| Compound | Space group | System | expt. | Method | Remark | Result |
|---|---|---|---|---|---|---|
| As₂BiZn₄ | P1 | - | - | rev-vdW-DF2 | - | theoretical band gap 0.00 eV |
| NbTaCo3Ir | R3m | - | - | DFT-r2SCAN | doubtful | wavenumber of the lowest-lying optical phonon at the Brillouin zone centre (negative if imaginary) 91.39 cm-1 |
| Cd₄STe₄Zn | R3m | - | - | DFT-HSE06 | - | theoretical band gap 1.17 eV |
| MgSc5Ni3Ag3 | Imm2 | - | - | PET-OMat-S (machine-learned potential) | - | atomic volume 17.9 Å3/atom |
| 21R-silicon carbide | R3m | under 8 GPa pressure | SiC (P3m1) at ambient pressure: volume = 10.35 Å³/atom (diffraction) | DFT-r2SCAN | - | atomic volume 10.0 Å3/atom |
| MnNi₃Pt₂ | Pmmm | under 4 GPa pressure | - | DFT-PBEsol | - | a-axis length 2.651 angstrom; b lattice parameter 3.490 angstrom; cell length c 7.847 angstrom; density 14.21 g cm⁻³; mean NN distance 2.510 angstrom; d_min(Ni–first shell) 2.432 angstrom |
| Nb4Mo8IrRh3 | Cm | +3% biaxial strain in the (001) plane | - | DFT-HSE06 | - | mean density of states in a window of roughly ±0.4 eV centred on E_F 0.752 states/eV per atom; strain energy 44.36 meV/atom; mean biaxial stress (tension positive) 14.22 GPa |
| lanthanum trifluoride | P6₃/mmc | - | - | DFT-PBEsol | - | directional harmonic mean hole mass ⟨1/m_h*⟩⁻¹ 1.235 m0 |
| Mg2ZrTiIr2Zn2 | P-4m2 | - | - | rev-vdW-DF2 | - | heat of formation -0.48 eV per atom |
| BiHfMg₂O₆ | R3 | under biaxial strain of -1.2% in the (0001) plane | - | DFT-PBEsol | - | atomic volume 11.8 Å3/atom |
| Ca₂N₄SrTe | Pmn2₁ | - | - | DFT-r2SCAN | - | heat of formation -0.63 eV per atom |
| Cs₂I₅Sc | P4/mmm | ε_[001] = -1.5%, uniaxial | - | DFT-r2SCAN | doubtful | CBM effective mass 2.50 m0 |
| Zr4FeCu3 | P4/mmm | - | - | EAM (force field) | - | C44 73.63 GPa; Hill-averaged Poisson ratio 0.333; longitudinal sound speed in the polycrystalline material 4.734 km/s; transverse acoustic velocity v_T in polycrystalline form 2.368 km/s; Debye temperature from elastic constants 313.4 K |
| Hg5ZnSe5Te | Pmm2 | - | - | PET-OMAD-S (machine-learned potential) | - | atomic volume 28.6 Å3/atom |
| Br₂Cl₂H₂LiRb | P1 | - | - | DFT-PBEsol | doubtful: it relaxed to a cell whose proportions differ from the given one's by over 8% | directional harmonic mean hole mass ⟨1/m_h*⟩⁻¹ 1.336 m0; total energy minus that of the C2 configuration in which 67% of pairs are unlike 1.594 meV/atom |
| Mg₅Mn₂Se₃Te₄ | R3m | - | - | DFT-r2SCAN | - | maximum spin magnetic moment on a single atom 4.430 Bohr magnetons |
| ordered GaAs₀.₂Sb₀.₈ | I4̄ | - | - | DFT-r2SCAN | - | heat of formation -0.27 eV per atom |
| ZrW2NbC4 | C2/m | +2.4% biaxial strain in the (001) plane, other dimensions held | - | DFT-PBEsol | - | mean density of states in a window of roughly ±0.2 eV centred on E_F 0.302 states/eV per atom; strain energy 30.38 meV/atom; mean biaxial stress (tension positive) 17.58 GPa |
| BaO₆SrTaZr | P4/nmm | +0.75% shear deformation between [001] and [110] | - | DFT-r2SCAN | - | mean NN distance 2.191 angstrom; maximum distance from Ba to its first-shell neighbors 2.961 angstrom |
| Eu₂FH₃ | P3̄m1 | - | - | SevenNet-l3i5 (machine-learned potential) | - | B_0 57 GPa |
| Au₄HfScSi₂ | Amm2 | - | - | DFT-r2SCAN | - | atomic volume 17.4 Å3/atom |
| Fe2Pt | P-3m1 | - | - | r2SCAN-L | - | atomic volume 13.5 Å3/atom |
| Au₃CuRe | C2/c | under biaxial strain of -1% in the (100) plane | - | MACE-MPA-0 (machine-learned potential) | - | strain energy 2.628 meV/atom; mean biaxial stress (tension positive) -2.676 GPa |
| AlCoIrTi | P4₂22 | - | - | PBEsol+DMFT | - | largest screened d-shell local moment in the paramagnetic phase 0.624 Bohr magnetons; maximum instantaneous local moment of a d shell 1.565 Bohr magnetons; quasiparticle mass enhancement factor m*/m_b 1.940 |
| Ca₃Ge₆Mg | Pm | - | - | DFT-PBEsol | - | heat of formation -0.25 eV per atom |
| PdRh | I4₁/amd | [001] axis strained by +3%, remaining dimensions unchanged | - | TM | - | mean density of states in a window of roughly ±0.2 eV centred on E_F 1.790 states/eV per atom; mean carrier speed at the Fermi energy 2.901 10⁵ m/s; strain energy 12.63 meV/atom; axial stress under uniaxial loading (tensile positive) 9.427 GPa |
| Co₅Fe | Cmmm | - | - | DFT-PBEsol | - | heat of formation 0.02 eV per atom |
| SnSi4C | Imm2 | -2.4% biaxial strain in the (001) plane | - | rSCAN | - | mean density of states in a window of roughly ±0.2 eV centred on E_F 0.201 states/eV per atom |
| MnOsSi₂ | P2₁ | under 3 GPa pressure | - | DFT-PBEsol | - | magnetization M 0.20 Bohr magnetons per atom |
| wolframite indium tantalate | - | under biaxial strain of +2% in the (010) plane | - | DD-RSH-CAM | - | theoretical band gap 6.07 eV |
| AgCu₃Nb₄O₁₂ | P1 | under 2.5 GPa pressure | - | rMS-RPBEl | doubtful | directional harmonic mean hole mass ⟨1/m_h*⟩⁻¹ 2.420 m0 |
| hexagonal FeGe | P6/mmm | +3% uniaxial strain along [0001] | FeGe (P213): net moment = 0.5 μB/atom (on a bulk sample) | DFT (LDA) | - | magnetization M 0.68 Bohr magnetons per atom |